Simulation summary

r²SCAN+rVV10 gives NaPbBiCl₆ (space group P6̄) a calculated band gap of 2.76 eV.

HSE06 hybrid DFT predicts that defect chalcopyrite ZnGa₂Se₄ has a calculated band gap of 2.58 eV. Measurements on it find a band gap of 2.2 eV (defect chalcopyrite, 298 K, approximate).

HSE06 hybrid DFT gives Li₅Cu₃Re₈O₃₂ (space group P3) a calculated band gap of 3.31 eV.

HSE06 hybrid DFT predicts that AlBO₃ (space group C2/m) has a calculated band gap of 8.04 eV.

r²SCAN+U predicts that Fe4F11 (space group P1) has a calculated band gap of 0.55 eV.

r²SCAN+rVV10 predicts that Na₄Fe₂BeAs₄ (space group I4̄2m) has a calculated band gap of 0.44 eV.

HSE06 hybrid DFT gives Fr₄SnPo₂Se (space group Cm) a calculated band gap of 2.15 eV.

HSE06 hybrid DFT gives AgAsF₆ (space group R3̄m) a calculated band gap of 5.30 eV.

HSE06 hybrid DFT predicts that KTl₂(CO₃)Cl (space group P6₃/mmc) has a calculated band gap of 3.81 eV.

r2SCAN meta-GGA gives Ba₂SrCl₆ (space group Immm) a calculated band gap of 5.96 eV.

r²SCAN+U gives La₂NiVO₆ (space group P2₁/c) a calculated band gap of 1.34 eV.

HSE06 hybrid DFT predicts that BN (space group Fmm2) has a calculated band gap of 4.99 eV. Measurements on BN (phase not stated) find a band gap of 6.4 eV (300 K, indirect).

r2SCAN meta-GGA gives KRhTe2 (space group R-3m) a calculated band gap of 0.73 eV.

r²SCAN+rVV10 gives (C3H7ON)(CH4ON2)3 (space group P-1) a calculated band gap of 5.16 eV.

HSE06 hybrid DFT predicts that SrMgF₄ (space group Cmc2₁) has a calculated band gap of 9.12 eV.

DFT (PBE) gives Rb2CuTaSe4 (space group Fddd) a calculated band gap of 1.58 eV.

DD-r²SCANH with spin-orbit coupling gives La₂CeO₅ (space group C2/c) a calculated band gap of 4.74 eV.

r2SCAN meta-GGA predicts that URuGa (space group P6̄2m) (spin-restricted) has a calculated band gap of 0.00 eV. Measurements on URuGa (ZrNiAl type, P-62m) find a band gap of 0 eV (a metal, no gap).

DFT (PBE) predicts that SiAs₂O₄F₂ (space group P1̄) has a calculated band gap of 5.00 eV.

HSE06 hybrid DFT predicts that Lu₃AuO₆ (space group C2/m) has a calculated band gap of 3.25 eV.

HSE06 hybrid DFT gives B₂O₃ (space group Cc) a calculated band gap of 8.09 eV. Experimentally, B2O3 (α, hexagonal, P3121) has a band gap of 9.0 eV.

r2SCAN meta-GGA predicts that Cu2Sb-type MnAlGe (space group P4/nmm) has a calculated band gap of 0.00 eV. As measured, it has a band gap of 0 eV (metallic, no gap).

r2SCAN meta-GGA gives Ba₃O(CO₄) (space group I4/mcm) a calculated band gap of 4.26 eV.

HSE06 hybrid DFT gives BeCN₂ (space group Cmc2₁) a calculated band gap of 5.22 eV.

HSE06 hybrid DFT gives NaLaO2 (space group Pmmn) a calculated band gap of 5.06 eV.

DFT (PBE) predicts that La6Y3Ni (space group Cmcm) has a calculated band gap of 0.00 eV.

HSE06 hybrid DFT predicts that Si₃H₃OBr₇·H₂O (space group P1) has a calculated band gap of 5.30 eV.

r²SCAN+U gives Li3Ni4O8 (space group C2/m) a calculated band gap of 0.28 eV.

HSE06 hybrid DFT gives Cr₃TeBr₇ (space group P3m1) a calculated band gap of 2.19 eV.

HSE06 hybrid DFT gives LiTaIrGa (space group F-43m) a calculated band gap of 1.45 eV.

r²SCAN+rVV10 predicts that Cs₂IrBr₆ (space group Fm3̄m) has a calculated band gap of 0.00 eV.

HSE06 hybrid DFT predicts that irarsite (IrAsS) (space group P2₁3) has a calculated band gap of 2.43 eV.